DFT-HSE06 gives Hf4PdZn in Cmmm an E_f of -0.39 eV atom⁻¹. DFT-r2SCAN predicts that TlFeB2O6 in R-3 (remark: not the ground state) has a volume per atom of 10.2 Å^3/atom. optB86b-vdW predicts that L12 Pt3Ag in Pm-3m has a volume per atom of 15.7 Å^3/atom. Experiment gives it a volume of 14.83 Å³/atom (diffraction). DFT-PBEsol predicts that ScTe in P63/mmc (remark: without LO-TO splitting) has an ω_max(Γ) of 232 cm-1. DFT (LDA) gives ScZrRuAu in P4mm (on the lattice of ScZrRuRh) (remark: doubtful) a mean Fermi speed of 4.141 10⁵ m/s. DFT-PBEsol gives SrCa2LaNi in P4/mmm a lowest zone-centre optic mode frequency (negative when imaginary) of 58.30 cm-1. DFT-r2SCAN gives SrMgAg5 in I-4m2 a resistivity ρ at 300 K of 10.2 μΩ·cm. r2SCAN+D4+SOC predicts that MgBiSbF8 in Cm has an electron band mass of 2.52 m_e. DFT-r2SCAN gives MgSc2C in R-3m (on the lattice of MgSc2O) a calculated band gap of 0.00 eV. DFT-PBEsol gives Cs2VI3F in Immm (+3% uniaxial strain along [010], other dimensions held) a calculated band gap of 0.00 eV. SCAN gives γ-GeTe in Pnma (+3% biaxial strain in the (001) plane) a calculated band gap of 0.55 eV. Experimentally, unstrained GeTe (amorphous) has an optical gap of 0.7 eV (298 K, Tauc extrapolation, optical absorption). DFT-HSE06 gives HgZnSn2Sb4 in I-4 (+4.5% shear strain between [110] and [001]) (remark: doubtful: the k-points may have missed a band edge, or a crossing of bands) a calculated band gap of 0.18 eV.